VCrIrAl (space group No. 216) by r2SCAN => R at λ = 450 nm 52 %, R at λ = 550 nm 56 %, R at λ = 633 nm 50 %, R at λ = 650 nm 50 %
CsScNpSe5 (space group No. 63) by r2SCAN+rVV10 shifted to the HSE06 gap => refractive index at 589 nm for light polarized along a 2.87, refractive index n along [010] at λ = 589 nm 2.94, index of refraction for c-polarized light (589 nm) 3.23
C12H8FN3 (space group P-1) by r2SCAN+rVV10 shifted to the HSE06 gap => long-wavelength refractive index 1.93, high-frequency dielectric constant 3.71, real refractive index (589 nm) 2.03, double refraction at long wavelengths 0.692, 589 nm birefringence 0.841, V_d 10
YMg8Cu4 (space group No. 139) by r2SCAN => elastic modulus c11 126 GPa, elastic modulus c12 21.4 GPa, elastic modulus c13 34.1 GPa, elastic modulus c33 112 GPa, elastic modulus c44 22.3 GPa, elastic modulus c66 17.3 GPa
Bi4As2Se3 (space group No. 164) by r2SCAN+rVV10 => energy separation between the two highest valence bands 0.19 eV
CsPbBiTe3 (space group No. 11) by r2SCAN+rVV10 => bismuth 6s band centre (filled states only, valence band top at zero) -10.62 eV, Bi 6p PDOS per atom integrated over occupied states 2.5, Te 5s PDOS per atom integrated over occupied states 1.8, tellurium 5s band centre (filled states only, valence band top at zero) -10.49 eV, Te 5p PDOS per atom integrated over occupied states 4.5, tellurium 5p band centre (filled states only, valence band top at zero) -1.89 eV
strontia (SrO) (space group No. 194) by r2SCAN => electron DOS effective mass 1.4 m_e, effective density of states in the conduction band at 300 K 4.3e+19 cm⁻³, spacing of the two lowest CBs 0.00 eV, hole mass 1.4 m_e, m_h* (DOS) 1.5 m_e, effective density of states at the valence band edge at 300 K 4.8e+19 cm⁻³
AgInSn (space group Ima2), 119Sn Mössbauer spectrum by r2SCAN => Sn Mössbauer isomer shift with respect to CaSnO3 or SnO2 2.67 mm/s, electric quadrupole splitting at the tin nucleus 0.36 mm/s, electric field gradient (EFG) V_zz at tin nuclei -3.88 ×10²¹ V/m², electric field gradient asymmetry η at the tin nucleus 0.84
zirconium diselenide (ZrSe2) (space group No. 11) by r2SCAN => r²SCAN energy gap without spin-orbit interaction 0.90 eV; vs expt.: ZrSe2 (P-3m1): band gap 1.18 eV
Cs2LiEuI6 (space group No. 225), 151Eu Mössbauer parameters by r2SCAN+rVV10 => chemical isomer shift of europium with respect to EuF3 -4.3 mm/s
SrAg6Ga2 (space group No. 123) by r2SCAN (remark: metallic, and in good metals electrons carry most of the heat) => bulk modulus divided by modulus of rigidity 3.80, longitudinal sound velocity 3.46 km s⁻¹, sound velocity v_T (shear mode) 1.53 km s⁻¹, mean sound velocity v_m 1.72 km s⁻¹, θ_Debye 190 K, κ_min 0.50 W m-1 K-1
CaCuAu4 (space group No. 12) by r2SCAN => Fermi-level density of states 0.25 per eV per atom
TaFe2B2 (space group No. 11) by r2SCAN => average Bader charge of Ta 1.51 e, average Bader charge of Fe 0.03 e, average Bader charge of B -0.79 e
Ta3Mo7 (space group C2/m) by r2SCAN => ε_2 at 3 eV excluding the intraband (Drude) term 20, ε_2 at 5 eV excluding the intraband (Drude) term 19
Ba3Pd2Ag2Zn4 (space group P-3m1) by r2SCAN => enthalpy of formation -0.3 eV/atom
K3LuSb2O6 (space group P-3m1) by r2SCAN => enthalpy of formation -2.2 eV/atom
Na6At5Cl (space group C2/m) by r2SCAN+rVV10 => enthalpy of formation -1.4 eV/atom
V4Ru5In (space group No. 123) by r2SCAN => elastic modulus c11 362 GPa, elastic modulus c12 164 GPa, elastic modulus c13 173 GPa, elastic modulus c33 289 GPa, elastic modulus c44 104 GPa, elastic modulus c66 103 GPa
Ca4GaNbO8 (space group P21/c) by r2SCAN shifted to the HSE06 gap => absorption threshold for vertical transitions at α = 1 μm⁻¹ 5.06 eV, theoretical absorption onset energy minus bandgap 0.09 eV, absorption threshold for vertical transitions at α = 10 μm⁻¹ 5.40 eV, α_dir(589 nm) 0.00 per μm, photovoltaic efficiency limit of a 0.5 μm film from direct optical transitions 0.0 %
KPaPuS4 (space group No. 74) by r2SCAN+rVV10 => nearest-neighbour Pa–S distance 2.72 Å, nearest-neighbour Pu–S distance 2.81 Å, nearest-neighbour K–S distance 2.97 Å
Cs3In2Br7 (space group No. 139) by r2SCAN+rVV10 => unscreened plasma energy of the conduction electrons 2.34 eV, lowest unscreened intraband plasma energy over electric-field directions 0.05 eV, energy of the lowest plasmon mode 1.52 eV, threshold photon energy ħω_ib for interband absorption 3.41 eV, width Δ(ħω) of the transparency band above the plasmon 1.90 eV, solar absorptivity of the opaque material 70 %
YSc2In3 (space group No. 123) by r2SCAN (remark: metallic, and in good metals electrons carry most of the heat) => electronic contribution to the thermal conductivity (WF law, PBEsol, 300 K) 18 W m-1 K-1, bulk modulus divided by modulus of rigidity 3.10, longitudinal sound velocity 3.98 km s⁻¹, sound velocity v_T (shear mode) 1.89 km s⁻¹, mean sound velocity v_m 2.13 km s⁻¹, θ_Debye 221 K, κ_min 0.52 W m-1 K-1
Sc4PS3 (space group I4/mmm) by r2SCAN => ρλ along the worst axis 31.3 ×10⁻¹⁶ Ω m²
Ca3AgSn12 (space group P4/mmm) by r2SCAN => nearest-neighbour Ag–Sn distance 3.25 Å, minimum Sn–Sn interatomic distance 3.25 Å, nearest-neighbour Ca–Sn distance 3.32 Å